First-principles data

wurtz-stannite Ag<sub>2</sub>CdSiS<sub>4</sub>, Se<sub>S</sub> center (site 1 of 3), 1 out of 16 by HSE06 -> theoretical widest gap in the density of states around E<sub>F</sub> 2.120 eV, theoretical E<sub>LUMO</sub> − E<sub>HOMO</sub> 2.120 eV [measured: undoped Ag2CdSiS4 (Pmn21): band gap 2.56 eV (powder, diffuse reflectance)]
Mg3Nb6O11 [P-3m1] by PBE0 -> theoretical widest gap in the density of states around E<sub>F</sub> 1.962 eV, theoretical E<sub>LUMO</sub> − E<sub>HOMO</sub> 1.962 eV
tetragonal ordered GaAs<sub>0.625</sub>Sb<sub>0.375</sub> [P-4] by B3PW91 -> theoretical widest gap in the density of states around E<sub>F</sub> 1.129 eV, theoretical E<sub>LUMO</sub> − E<sub>HOMO</sub> 1.129 eV
monoclinic O8 Si2 Sn1 Zn2 [C2/m], Zn<sub>Si</sub><sup>0</sup> center, 26-site supercell by HSE06 (remark: doubtful: the moment doesn't fit the electron count, so bands are partly filled on this k-mesh) -> theoretical widest gap in the density of states around E<sub>F</sub> 2.953 eV, theoretical E<sub>LUMO</sub> − E<sub>HOMO</sub> 0.000 eV, total spin magnetic moment of the cell 1 Bohr magnetons, highest spin magnetic moment among all atomic sites 0.267 Bohr magnetons